Bi4S3Te3 (space group C2/m)
functional: PBE+D3(BJ)
cell volume per atom: 30.3 Å³ per atom

ordered Sn<sub>0.125</sub>Si<sub>0.875</sub> (space group P3m1)
functional: r2SCAN
crystallographic density D<sub>x</sub>: 3.014 g/cc
average nearest-neighbor distance: 2.386 Å
a: 3.922 Å
cell parameter along the c axis: 13.04 Å
mean distance d<sub>avg</sub> of the 4 nearest atoms from the Sn site: 2.522 Å

Al2 In1 N4 Sc1 (space group Pm)
functional: GW (G0W0@PBE)
theoretical lowest direct band-gap energy E<sub>dir</sub>: 3.271 eV

Al1 B1 N2 (space group Amm2)
functional: PBE+D3(BJ)
cell volume per atom: 10.7 Å³ per atom

Ge1 Ni2 Pd2 Si3 (space group Pm), -0.5% equibiaxial strain in (001)
functional: MACE-MPA-0 (machine-learned potential)
total energy per atom referenced to zero strain: 0.431 meV atom⁻¹
average in-plane normal stress (+ tensile, − compressive): -1.015 GPa

Ag1 H8 Li2 N4 Na1 (space group C2), uniaxial ε_[001] = +3.6%, ε<sub>⊥</sub> = 0
functional: PBEsol
directionally averaged hole effective mass (harmonic mean): 1.742 m_e
total energy per atom referenced to zero strain: 0.409 meV atom⁻¹
σ<sub>uniaxial</sub> (tensile > 0): 0.771 GPa

Ag1 Au1 Br2 O8 (space group R3m)
functional: PBE+D3
remark: doubtful: it includes the strain energy of another functional's geometry
E<sub>form</sub>: 0.50 eV per atom

rock-salt CdS (space group Fm-3m)
functional: PBEsol
crystallographic density D<sub>x</sub>: 6.075 g/cc
average nearest-neighbor distance: 2.703 Å
a: 5.406 Å
mean distance d<sub>avg</sub> of the 6 nearest atoms from the Cd site: 2.703 Å
observed: a = 5.464 Å (powder); CdS (wurtzite, zincblende): density 4.82 g/cm³ (300 K)

trigonal K<sub>3</sub>NaCr<sub>2</sub>O<sub>8</sub>, -2% equibiaxial strain in (10-10)
functional: PBEsol
theoretical lowest direct band-gap energy E<sub>dir</sub>: 2.933 eV

Fe (space group Fm-3m)
functional: RPBE
remark: doubtful
stiffness matrix element C44: 229.8 GPa
Poisson's ratio (Hill): 0.245
polycrystalline longitudinal elastic wave velocity v<sub>l</sub>: 7.388 km s⁻¹
transverse wave speed c<sub>T</sub> in a polycrystalline solid: 4.292 km s⁻¹
θ<sub>D</sub> from the mean sound velocity: 648.7 K
observed: Fe (Im-3m): longitudinal speed of sound 5950 m/s (polycrystal, electrolytic), transverse speed of sound 3.2 km/s (isotropic average); Fe (phase not stated): Debye temperature 453 K (32 to 95 K, calorimetric, fit over the temperature range); Fe (α, Im-3m): Poisson's ratio 0.28 (293 K)

WC-type VN (space group P-6m2)
functional: PET-OMAD-S (machine-learned potential)
compression modulus: 310 GPa
observed: VN (Fm-3m): bulk modulus 267.7 GPa (film, from elastic constants measured by line-focus acoustic microscopy)

S4 Sb1 V1 (space group P-6m2)
functional: rVV10
compression modulus: 40 GPa

ordered Ga<sub>0.25</sub>Al<sub>0.75</sub>N (space group P3m1), -1.5% equibiaxial strain in (0001)
functional: mBJ
directionally averaged hole effective mass (harmonic mean): 0.785 m_e

Mo1 Re1 S2 Se2 (space group P-6m2), -0.5% equibiaxial strain in (0001)
functional: r2SCAN+D3(BJ)
cell volume per atom: 18.6 Å³ per atom

C1 Lu1 N1 (space group C2/m)
functional: PBEsol
theoretical lowest direct band-gap energy E<sub>dir</sub>: 1.019 eV

Ge2 N4 Zr1 (space group R3m), [0001] axis strained uniaxially by +3%
functional: PBE
remark: doubtful
directionally averaged hole effective mass (harmonic mean): 0.894 m_e

β-Ag2Te (space group P21/c), -4.5% biaxial strain in the (010) plane
functional: PBEsol
a: 7.480 Å
b-axis length: 4.668 Å
cell parameter along the c axis: 8.580 Å
crystallographic density D<sub>x</sub>: 9.014 g/cc
average nearest-neighbor distance: 2.723 Å
shortest Ag–neighbor distance in the first coordination shell: 2.715 Å
observed: Ag2Te (monoclinic beta phase, P21/c): a = 8.162, b = 4.467, c = 8.973 Å (P21/c setting, on the paper's own axes); unstrained Ag2Te (hessite, monoclinic, P21/c): density 8.4 g/cm³ (specific gravity of mineral)

ordered MoSe<sub>0.25</sub>Te<sub>1.75</sub> (space group P3m1), [1-100] axis strained uniaxially by -1%
functional: LDA
theoretical energy band gap: 0.38 eV

Ga1 In1 O3 (space group R3c), [11-20] axis strained uniaxially by +1.6%
functional: PBEsol
theoretical lowest direct band-gap energy E<sub>dir</sub>: 1.703 eV
observed: unstrained Ga1 In1 O3 (β-Ga2O3 type, C2/m): band gap 3.3 eV (approximate)

Ba2NbSnO6 (space group P4/mmm), -0.75% biaxial strain in the (001) plane
functional: revPBE
theoretical energy band gap: 0.00 eV

B5 N8 Sc3 (space group P3m1)
functional: r2SCAN+D3(BJ)
cell volume per atom: 10.0 Å³ per atom

ZnGaAlO4 (space group Imma), +3% biaxial strain in the (100) plane
functional: LDA
cell volume per atom: 10.1 Å³ per atom

anatase HfO<sub>2</sub>
functional: PET-OMAD-S (machine-learned potential)
structural energy difference relative to the P21/c form: 39.72 meV atom⁻¹

S2 Se2 Si1 Sn1, two-dimensional crystal
functional: r2SCAN
theoretical lowest direct band-gap energy E<sub>dir</sub>: 1.063 eV